Within GGA-PBEsol, a (0001)-cut slab of Ga (ca. 12 Å thick, outermost gallium exchanged for indium) is found to have an average nearest-neighbor distance ⟨dNN⟩ of 2.681 Å, a distance between the outermost atomic planes of 11.11 Å and a minimum distance d_min from a substitution site to any atom in the rest of the slab of 2.918 Å. orthorhombic ordered Mg0.25Zn0.75O (Amm2, No. 38) was studied in GGA-PBE, where its lattice parameter a equals 3.295 Å, its b lattice parameter equals 7.928 Å, its c lattice constant equals 7.903 Å, its ρ equals 4.576 g/cm3, its average nearest-neighbor distance ⟨dNN⟩ equals 1.970 Å and its shortest nearest-neighbor distance equals 1.962 Å. The (100) surface of In3PAsSb (Imm2) (8.6 Å film) was studied in AM05 (remark: doubtful: it includes the strain energy of another functional's geometry), where its γ_surf equals 0.43 J/m^2. Within GGA-PBEsol, anti-rutile Ti2N (100) (9.8 Å thick film) is found to have a γ_surf of 3.09 J/m^2. Within CHGNet 0.3.0 (machine-learned potential), diamond-cubic Ge is found to have a K0 of 54 GPa. Experiment gives it a bulk modulus of 77 GPa (experimental reference value). The (010) surface of Ta2O5 (Cmmm) (19.5 Å film) was studied in HSE06@PBE, where its conduction band minimum below the vacuum level equals 4.03 eV. Experiment gives Ta2O5 (phase not stated) an electron affinity of 3.3 eV. orthorhombic Al1 In1 Mn1 O4 (Imma, No. 74) was studied in GGA-PBE (remark: not the ground state), where its calculated largest Eg near the Fermi energy equals 0.680 eV and its calculated energy gap between occupied and unoccupied states equals 0.680 eV. Within LDA, rutile-type WO2 is found to have a cell volume per atom of 10.8 Å³/atom. As measured, WO2 (P21/c) has a volume of 11.09 Å³/atom (diffraction). Within r²SCAN, TiNb2MoSi8 (C222) is found to have a DOS near EF (about ±0.4 eV) of 0.338 states/eV per atom. Within GGA-PBEsol, trigonal C5 Mo2 Ta1 W2 (P3m1, No. 156) is found to have an elastic stiffness coefficient c33 of 897.1 GPa, an elastic stiffness coefficient c44 of 247.4 GPa and a polycrystalline Poisson's ratio ν (Hill average) of 0.234. trigonal B1 In1 N1 Sb1 (11-20) (P3m1, No. 156) (5.4 Å thick film) was studied in GGA-PBEsol, where its γ_surf equals 0.48 J/m^2. Within GGA-PBEsol, a Sb atom occupying a Si lattice site (site 2 of 2) in monoclinic O2 Si1 (P2_1, No. 4) (1/12 substitution) is found to have a lattice parameter a of 5.027 Å, a b lattice parameter of 8.501 Å, a c lattice constant of 5.059 Å, an average distance from the impurity site to the 4 nearest atoms of 1.976 Å and an atomic volume change ΔΩ/Ω0 of 2.212 %. A Pt atom occupying a Ti lattice site in a sheet of Br1 O1 Ti1 (doped with 25% platinum) was studied in r²SCAN, where its distance between the outermost atomic planes equals 5.955 Å, its average distance from the impurity site to the 4 nearest atoms equals 2.394 Å and its change in the in-plane area per atom equals -3.788 %. Neutral antisite Bi on the Al sublattice in orthorhombic Al1 As1 Bi1 In1 (Pmm2, No. 25) (supercell of 32 atoms) was studied in GGA-PBEsol, where its avg. 1NN radial relaxation around the defect (+ outward, − inward) equals 0.296 Å and its maximum displacement of a host atom from its unrelaxed position equals 0.439 Å. tetragonal Na3 O4 V1 (I-42m, No. 121) (+2.4% biaxial strain in the (001) plane) was studied in GGA-PBEsol, where its lattice parameter a equals 5.119 Å and its c lattice constant equals 9.166 Å. A sheet of YSbI6 (R3) (1 layer) was studied in PBE+D3(BJ), where its conduction band minimum below the vacuum level equals 3.48 eV. Within GGA-PBEsol, hexagonal Al1 N1 Ti2 (P6_3/mmc, No. 194) is found to have a lattice parameter a of 2.963 Å and a c lattice constant of 13.54 Å. As measured, it has a = 2.99, c = 13.61 Å. Sc3AlN4 (R-3m) was studied in HSE, where its calculated smallest direct gap equals 2.661 eV. α-Bi2O3 was studied in GGA-PBEsol, where its formation energy per atom equals -1.29 eV/atom. Experiment gives it a formation enthalpy of -573.9 kJ/mol. Heusler LuCu2In was studied in GGA-PBE (remark: doubtful), where its DOS near EF (about ±0.4 eV) equals 0.333 states/eV per atom. Within r²SCAN+rVV10, a sheet of TiSnS4 (C2/m) (1 layer) is found to have an ionisation energy of 6.64 eV. Within GGA-PBE, monoclinic In1 Sn2 (100) (P2_1, No. 4) (8.9 Å thick film) is found to have a DOS near EF (about ±0.2 eV) of 0.410 states/eV per atom. A C atom occupying a N lattice site (next to 1 Al and 3 In) in monoclinic ordered In0.75Al0.25N (Pm, No. 6) (1/16 substitution) was studied in r²SCAN+D4, where its total spin magnetic moment of the cell equals 1 μB and its largest local spin magnetic moment μ_spin equals 0.291 μB. A neutral Hf-on-Sn antisite in HfSnSe4 (P-3m1) (24-atom cell) was studied in PBE+D3(BJ), where its avg. 1NN radial relaxation around the defect (+ outward, − inward) equals -0.032 Å and its maximum displacement of a host atom from its unrelaxed position equals 0.040 Å. rhombohedral Ag3 Pd1 Zn4 (R-3m, No. 166) was studied in GGA-PBEsol, where its cell volume per atom equals 15.0 Å³/atom. monoclinic ordered InP0.75As0.25 (010) (Cm, No. 8) (4.2 Å thick film) was studied in HSE06@PBE, where its conduction band minimum below the vacuum level equals 3.30 eV. Within GGA-PBE, Si3GeSn2 (P3m1) is found to have a lattice parameter a of 4.188 Å, a c lattice constant of 10.23 Å, a ρ of 4.215 g/cm3, an average nearest-neighbor distance ⟨dNN⟩ of 2.458 Å and a shortest distance between non-H atoms of 2.358 Å. monoclinic Ga1 In3 N6 Sc2 (Cm, No. 8) was studied in PET-OMAD-S (machine-learned potential), where its cell volume per atom equals 14.3 Å³/atom. trigonal ordered In0.5Ga0.5Sb (11-20) (P3m1, No. 156) (8.9 Å thick film) was studied in r²SCAN, where its ionisation energy equals 4.95 eV. Within MACE-MPA-0 (machine-learned potential), cubic Ba2 O6 Pb1 Sn1 (Fm-3m, No. 225) is found to have a shear modulus (VRH average) of 67.35 GPa, an E_Hill of 170.2 GPa and a maximum zone-centre phonon frequency ω_max of the modelled cell of 671.2 1/cm. Within MACE-MPA-0+D3(BJ) (machine-learned potential), monoclinic Ge1 Hf2 O8 Sn1 (Pm, No. 6) is found to have a K0 of 140 GPa. Within GGA-PBE, tetragonal Ag1 Al1 Cu1 (100) (I4mm, No. 107) (7.9 Å thick film) is found to have an average nearest-neighbor distance ⟨dNN⟩ of 2.582 Å, a height difference between the highest and lowest nuclei in the film of 6.423 Å and a shortest nearest-neighbor distance of 2.489 Å.